compound	symmetry	system	theory	result	experiment
ScFeGe	P-62m	-	PBE	mean density of states in a window of roughly ±0.2 eV centred on EF 1.015 states/eV per atom; spin polarisation near the Fermi level -50.02 %; highest spin magnetic moment among all atomic sites 1.948 μB	ordered moment 0.53 μB (hexagonal Fe2P-type, single crystal, for Fe, 4 K, single-crystal neutron diffraction)
Zr2TiNiSi4	Pm	(100) in-plane biaxial strain of -1.5%	LDA	mean density of states in a window of roughly ±0.2 eV centred on EF 0.523 states/eV per atom	-
W2Ru3	R-3m	-	revTPSS	mean density of states in a window of roughly ±0.2 eV centred on EF 1.184 states/eV per atom	-
MoNbN2	P4/mmm	-	SCAN	mean density of states in a window of roughly ±0.2 eV centred on EF 0.587 states/eV per atom; average band velocity magnitude at EF 5.732 10⁵ m/s	-